PBEsol predicts that cubic RbW₂O₆ [Fd3̄m, No. 227] has an E_f of -2.21 eV/atom.
r2SCAN predicts that Sc4Zr3O12 [R-3] (remark: doubtful: it includes the strain energy of another functional's geometry) has an E_f of -3.76 eV/atom.
PBEsol predicts that monoclinic IrCoGeSi [P2₁, No. 4] (remark: doubtful: it includes the strain energy of another functional's geometry) has an E_f of -0.43 eV/atom.
LDA gives tetragonal RbSrCl₃ [P4/mbm, No. 127] (remark: doubtful: it includes the strain energy of another functional's geometry) an E_f of -2.44 eV/atom.
r²SCAN+rVV10 predicts that a sheet of Nb3WTe6S2 (remark: doubtful: it includes the strain energy of another functional's geometry) has an E_f of -0.52 eV/atom.
PET-OMAD-S (machine-learned potential) gives In4GaAlAs2P4 [Cm] an E_f of -0.26 eV/atom.
r2SCAN gives tetragonal Hf₂ZrSnO₈ [I4̄2m, No. 121] an E_f of -3.34 eV/atom.
WC gives orthorhombic Mg₂ZnO₃ [Immm, No. 71] (remark: doubtful: it includes the strain energy of another functional's geometry) an E_f of -2.41 eV/atom.
PET-MAD-S 1.6+D3(BJ) (machine-learned potential) predicts that triclinic Cd₄Zn₂Te₅S [P1, No. 1] has an E_f of -0.59 eV/atom.
LDA predicts that Al2In2P2AsSb [Pm] (remark: doubtful: it includes the strain energy of another functional's geometry) has an E_f of -0.26 eV/atom.
RPBE gives libethenite (HCu₂PO₅) (remark: doubtful: the cell isn't fully relaxed) an E_f of -1.13 eV/atom. When HCu2PO5 (Pnnm) is measured, the formation enthalpy is -1384 kJ/mol (powder, 298.15 K, acid-solution calorimetry in 5 N HCl).
PBEsol gives cubic Mg₃Bi [Pm3̄m, No. 221] an E_f of -0.14 eV/atom.
PBE predicts that TiSnS4 [Imma] has an E_f of -0.76 eV/atom.
r2SCAN gives In5Ga2AlSb8 [Amm2] an E_f of -0.23 eV/atom.
PBE+D3+SOC gives Bi4I3Br [Cm] (remark: doubtful: it includes the strain energy of another functional's geometry) an E_f of -0.64 eV/atom.
PBEsol gives trigonal TiMoN₂ [P3̄m1, No. 164] (remark: doubtful: it includes the strain energy of another functional's geometry) an E_f of -1.24 eV/atom.